DFT results

Ta₃Nb₄P₇ in C2/m / DFT (PBEsol) / electronic DOS in a window of about ±0.4 eV centered on the Fermi energy: 0.437 states/eV per atom
Pb2HfZrO6 in R3m, at 6 GPa / PET-OMAD-S (machine-learned potential) / volume per atom: 14 A^3/atom
W₂PtNi in Pmmm / PET-OMat-S (machine-learned potential) / Hill shear modulus: 86.81 GPa / Hill-averaged Young's modulus: 234.1 GPa / ν_VRH: 0.348 / polycrystalline longitudinal elastic wave velocity vl: 4.590 km/s / polycrystalline transverse sound velocity: 2.215 km/s / Debye temperature derived from elastic moduli: 303.4 K
Y₃Sc₂Al₃N₈ in Cm / HSEsol / calculated band gap Eg: 2.3 eV
MnI₂, two-dimensional (2D) nanosheet / DFT (PBEsol) (remark: not the ground state) / mean distance to the closest neighbouring atom: 2.860 angstrom / vertical distance between the top and bottom atoms: 3.279 angstrom / unit-cell edge length a: 4.060 angstrom / average distance from the Mn site to its 6 nearest neighbors: 2.860 angstrom
Sc₂InHf₂N₅ in R3̄m, ε_[112̄0] = -1%, uniaxial / MACE-MPA-0 (machine-learned potential) / energy difference ΔE with respect to the unstrained lattice: 1.286 meV per atom / stress along the uniaxial loading direction (positive for tension): -3.063 GPa
Ni6BSi2 in P-62m, +1% biaxial strain in the (0001) plane / DFT (PBE) / electronic DOS in a window of about ±0.2 eV centered on the Fermi energy: 0.468 states/eV per atom / energy difference ΔE with respect to the unstrained lattice: 1.081 meV per atom / average of the two in-plane principal stresses (tension taken as positive): 1.647 GPa
VGa₃ in Pm3̄n, at 15 GPa / rSCAN (remark: not the ground state) / total magnetic moment per atom: 0.6 Bohr magnetons per atom
GeZnO2 in P3m1, on the lattice of CdZnO2 / r2SCAN meta-GGA (remark: doubtful: this method may have relaxed the cell to another structure than the given one) / direction-averaged hole mass mh (harmonic mean): 1.490 m_e
MnTe in Cmcm, ε_[010] = -2%, uniaxial / DFT (PBEsol) / electronic DOS in a window of about ±0.4 eV centered on the Fermi energy: 0.718 states/eV per atom / maximum site-projected spin moment: 3.431 μB / energy difference ΔE with respect to the unstrained lattice: 1.971 meV per atom / stress along the uniaxial loading direction (positive for tension): -1.313 GPa [experimental value: unstrained MnTe (NiAs type, P63/mmc): ordered moment 5 μB (for Mn)]
Mn3ZnTe4 in P-43m, on the lattice of ZnCd3Te4 / DFT-LDA / electronic DOS in a window of about ±0.2 eV centered on the Fermi energy: 0.526 states/eV per atom / degree of spin polarisation around EF: -65.57 % / maximum site-projected spin moment: 4.236 μB
ordered ScTe₀.₅Se₀.₅ in R3̄m, at the lattice parameters of Bi₂TeSe / DFT (PBE) / calculated band gap Eg: 0.0 eV
Zr2SnMoSe8 in P2/m / SCAN (remark: doubtful: it includes the strain energy of another functional's geometry) / E_form: -0.9 eV/atom
ordered Sn₀.₅Ge₀.₅Se₀.₂₅S₀.₅Te₀.₂₅ in Pm, ε_[001] = +0.8%, uniaxial / DFT-LDA / direction-averaged hole mass mh (harmonic mean): 0.396 m_e
SnSSe in P-3m1, -2.4% biaxial strain in the (0001) plane / vdW-DF-cx / calculated direct gap Eg,dir: 1.058 eV
Cu₆InAuS₄ in R3̄ / PET-OMAD-S (machine-learned potential) / volume per atom: 16 A^3/atom
AuAlH₄ in Cmmm / PBE+D3(BJ) / electronic DOS in a window of about ±0.2 eV centered on the Fermi energy: 0.058 states/eV per atom
NbWMo₂S₈ in Pmm2, [100]–[001] shear strain: +4.5% / rev-vdW-DF2 / calculated band gap Eg: 0.0 eV
MnFeCo₆ in P4/mmm / DFT-LDA / unit-cell edge length a: 3.391 angstrom / c: 6.788 angstrom / ρ_calc: 9.881 g/cm³ / mean distance to the closest neighbouring atom: 2.388 angstrom
ScInGaBN₄ in P2/m / DFT (PBE) / direction-averaged hole mass mh (harmonic mean): 0.754 m_e
In4TeSe2S in P3m1 / PET-MAD-S 1.6+D3(BJ) (machine-learned potential) / B0: 29 GPa
rhombohedral MoS₂ / DFT-LDA / volume per atom: 17 A^3/atom [experimental value: volume 17.73 Å³/atom (diffraction)]
MnFePt₆ in Fm3̄m / DFT-LDA (remark: not the ground state) / total magnetic moment per atom: 1.0 Bohr magnetons per atom
ordered Ga₀.₇₅Al₀.₂₅As in Amm2, at 2 GPa / DFT (PBE) / direction-averaged hole mass mh (harmonic mean): 0.103 m_e
ZrSSe, two-dimensional (2D) nanosheet / HSEsol (remark: doubtful) / EA: 5.0 eV
ordered In₀.₂₅Ga₀.₂₅Al₀.₅N in P3m1, (112̄0) plane strained biaxially by -1% / DFT (PBEsol) / calculated direct gap Eg,dir: 0.903 eV
SrTaZn₄Sb₄ in P2/m / DFT (PBEsol) / ρ_calc: 7.565 g/cm³ / mean distance to the closest neighbouring atom: 2.753 angstrom / unit-cell edge length a: 6.621 angstrom / b-axis length: 4.879 angstrom / c: 6.912 angstrom / cell angle beta (conventional cell): 91.02 deg
ordered Hf₀.₂Zr₀.₄Ti₀.₄N in R3̄m / DFT (PBE) / electronic DOS in a window of about ±0.2 eV centered on the Fermi energy: 0.374 states/eV per atom
PbSnSbF in Amm2 / rev-vdW-DF2 / ρ_calc: 7.291 g/cm³ / mean distance to the closest neighbouring atom: 2.870 angstrom / unit-cell edge length a: 3.326 angstrom / b-axis length: 4.068 angstrom / c: 15.71 angstrom / average distance from the Sb site to its 5 nearest neighbors: 3.166 angstrom
Ga₅AlN₆ in R3 / PET-OMAD-S (machine-learned potential) / E_form: -0.8 eV/atom
ordered Hg₀.₅Zn₀.₅Se₀.₅Te₀.₅ in R3m, (101̄0) plane strained biaxially by -2% / DFT (PBEsol) / volume per atom: 28 A^3/atom
Zn2PF in P-6m2 / DFT-LDA / E_form: -0.9 eV/atom